Simulation summary

1. FeK2O3 (C2/c): r2SCAN+U formation energy per atom -1.6 eV atom⁻¹
2. Ta2Dy2Pb3BaO12 (R3): DFT (r2SCAN) formation energy per atom -2.8 eV atom⁻¹
3. VLiO3 (Cc): DFT (r2SCAN) formation energy per atom -2.5 eV atom⁻¹
4. ZrTiO4 (C2/c): r2SCAN+rVV10 formation energy per atom -3.6 eV atom⁻¹; vs measured: ZrTiO4 (Pbcn): formation enthalpy = -2024.1 kJ/mol, or -3.4964 eV/atom (298 K)
5. Ga3CsS5 (P2_1/c): r2SCAN+rVV10 formation energy per atom -1.1 eV atom⁻¹
6. SiO2 (R32): DFT-PBEsol formation energy per atom -2.8 eV atom⁻¹; vs measured: SiO2 (alpha quartz, P3121): formation enthalpy = -910.94 kJ/mol
7. Ta3AlO6 (P6_322): DFT (r2SCAN) formation energy per atom -2.7 eV atom⁻¹
8. LiInS2 (I41/amd): DFT (r2SCAN) formation energy per atom -1.1 eV atom⁻¹
9. NaSbP2S6 (P21): DFT (r2SCAN) formation energy per atom -0.5 eV atom⁻¹
10. HgKSb (P6_3/mmc): r2SCAN+rVV10 formation energy per atom -0.4 eV atom⁻¹
11. W2V2O11 (P2_12_12_1): r2SCAN+U formation energy per atom -2.2 eV atom⁻¹
12. Zn4Te3Se (P-43m): r2SCAN+rVV10 formation energy per atom -0.6 eV atom⁻¹
13. WC-type CrC: DFT (r2SCAN) formation energy per atom 0.1 eV atom⁻¹
14. Sr3LaTi4N8 (P21/m): DFT (r2SCAN) formation energy per atom -1.6 eV atom⁻¹
15. Hg8Na (I4/mmm): DFT (r2SCAN) formation energy per atom -0.1 eV atom⁻¹
16. PtRh3Y3LaSbTe3 (P6_3mc): r2SCAN+rVV10 formation energy per atom -1.2 eV atom⁻¹
17. WYBaRbO6 (P4_2/mmc): DFT (r2SCAN) formation energy per atom -3.0 eV atom⁻¹
18. NaCl-type InSe: DFT (r2SCAN) formation energy per atom -0.5 eV atom⁻¹; vs measured: InSe (R3m): formation enthalpy = -118 kJ/mol (powder, 298 K, standard enthalpy from Barin's thermochemical tables)
19. CrB (Cmcm): DFT-PBEsol formation energy per atom -0.6 eV atom⁻¹; vs measured: formation enthalpy = -75.4 kJ/mol (orthorhombic)
20. CuBaO2 (Cmcm): r2SCAN+U formation energy per atom -1.9 eV atom⁻¹
21. pyrite-type MgSe2 (Pa-3): DFT (r2SCAN) formation energy per atom -1.0 eV atom⁻¹
22. GeSe2 (Ibam): r2SCAN+D4 formation energy per atom -0.3 eV atom⁻¹; vs measured: GeSe2 (P21/c): formation enthalpy = -102 kJ/mol (by combustion calorimetry in fluorine)
23. Fr4SeCl2 (Cmmm): DFT (r2SCAN) formation energy per atom -1.7 eV atom⁻¹
24. NbTaSe6 (Pm): rev-vdW-DF2 formation energy per atom -0.7 eV atom⁻¹
25. TcZr8 (P-1), no spin: DFT (r2SCAN) formation energy per atom -0.1 eV atom⁻¹
26. ZnW2Nb2Ti2 (I4/mmm): DFT (r2SCAN) formation energy per atom -0.1 eV atom⁻¹
27. AlBS3 (C2/m): DFT (r2SCAN) formation energy per atom -0.8 eV atom⁻¹
28. Cd4ZnS5 (I-4): r2SCAN+rVV10 formation energy per atom -0.8 eV atom⁻¹
29. Sn3PtSe2S6 (P-3m1): HSE06+D3 formation energy per atom -0.5 eV atom⁻¹
30. AlInZn4MgO8 (P2/m): DFT (r2SCAN) formation energy per atom -2.1 eV atom⁻¹
31. SrTe3O8 (P4_2/m): r2SCAN+rVV10 formation energy per atom -1.6 eV atom⁻¹
32. Zn3Li (R32): DFT (r2SCAN) formation energy per atom -0.2 eV atom⁻¹